When LaTiPd2Zn (I-4m2) is calculated with SevenNet-l3i5 (machine-learned potential), the E$_{form}$ is -0.62 eV per atom.
When Cs$_{3}$FCl$_{2}$ (No. 164) is calculated with DFT (PBEsol), the calculated electronic band gap is 5.00 eV.
We ran r2SCAN+D3(BJ)-ATM on Cu2ZnSnSeSTe2 (Cm) and found that its V/N is 24.6 Å3/atom.
When Nb$_{6}$InBi (No. 200) is calculated with OFR2, the density of states within about 0.4 eV of the Fermi energy is 1.117 states/eV per atom.
We ran DFT-LDA on TiZrTa2Si2 (I4mm) and found that its E$_{form}$ is -0.65 eV per atom.
We ran PET-OMat-S (machine-learned potential) on RbKTe (No. 129) and found that its V/N is 45.8 Å3/atom.
When PbS$_{2}$ (No. 140) (+1.2% strain applied along the [100] axis) is calculated with PET-OMAD-S (machine-learned potential), the V/N is 23.0 Å3/atom.
Measurements on NiB (Cmcm) find a volume of 8.02 Å³/atom (diffraction). When NiB (No. 141) is calculated with PET-OMat-S (machine-learned potential), the V/N is 8.0 Å3/atom.
When Ba2La2O5 (C2/m) (on the lattice of Ba2Y2O5) is calculated with DD-r2SCANH, the calculated electronic band gap is 4.72 eV.
We ran DFT (PBEsol) on Nb$_{2}$Ru (No. 140) and found that its second-order elastic constant C$_{33}$ is 294.2 GPa, its second-order elastic constant C$_{44}$ is 36.07 GPa, its Voigt-Reuss-Hill Poisson ratio ν$_{VRH}$ is 0.407, its longitudinal wave speed c$_{L}$ in a polycrystal is 5.366 km s⁻¹, its S-wave velocity of the polycrystalline material is 2.122 km s⁻¹ and its Debye temperature derived from elastic moduli is 279.2 K.
When Tl$_{2}$Pb$_{2}$S$_{3}$ (No. 12) (biaxial ε$_{∥}$ = -1%, (001) plane) is calculated with BEEF-vdW, the strain energy is 1.193 meV/atom and the avg. in-plane stress (+ = tension) is -0.580 GPa.
When In$_{3}$PAsSb (No. 20) is calculated with PET-OMAD-S (machine-learned potential), the Debye temperature derived from elastic moduli is 227.3 K.